DFT results

With r2SCAN+rVV10, we obtain for Ge$_3$Cl$_8$ (space group #14) a formation energy of -0.91 eV per atom. Calculations on a substitutional Ta atom in alpha-Fe (doped with 12.5% tantalum) with PBEsol yield a lattice constant a of 2.859 Å, a mean distance from the doped site to its 8 nearest neighbours of 2.476 Å and a change in volume per atom of 7.889 %. With r2SCAN, we obtain for Sb substituting for S (site 1 of 2) in a sheet of ZrS2Br2 (25% Sb) (remark: doubtful) an ionization energy of 5.71 eV. With LDA, we obtain for the (11$\bar{2}$0) surface of LaYBiTe (lanthanum yttrium bismuth telluride) (space group #160) (thickness t = 9.0 Å) a calculated band gap of 0.00 eV. With HSE06, we obtain for Hg2Zn3Cd5S4Se6 (space group Cm) (remark: doubtful: it includes the strain energy of another functional's geometry) an energy of mixing from HgZn4S2Se3 and HgCd4S2Se3 in the R3m structure of 8.539 meV/atom. With r2SCAN, we obtain for Ta2Mo2CN (space group P-3m1) a volume of 13.1 Å³ per atom. Calculations on a neutral As interstitial in ordered In$_{0.75}$Ga$_{0.25}$As (space group #115) (32-atom cell, μ$_i$ = μ$_i$(pure element)) with PET-OMat-S (machine-learned potential) yield a formation energy of 2.29 eV. Calculations on a Te-on-Hg substitution in beta-HgS (space group #216) (sublattice concentration 1/16) with HISS (remark: doubtful) yield a calculated widest gap near the Fermi level of 0.840 eV. When HgS (F-43m) is measured, the optical gap is 0.54 eV (film, absorption edge from transmission and reflection). Calculations on YRhPtSi2 (space group Cmme) with r2SCAN+SOC yield a density of states within about 0.4 eV of the Fermi level of 0.324 states/eV per atom. Calculations on Ba$_2$AgCuO$_4$ (barium silver copper oxide) (space group #123) with LDA yield an elastic Debye temperature of 407.2 K. Calculations on a neutral Ti vacancy in Ti2ZnSb3 (space group P-4m2) (24-atom cell, from the pure elements) with SOGGA (remark: doubtful: it includes the strain energy of another functional's geometry) yield a formation energy of 2.44 eV. With HISS, we obtain for the Ca-Pd-Ga compound Ca$_2$Pd$_3$Ga (space group #166) a density of states within about 0.4 eV of the Fermi level of 0.315 states/eV per atom.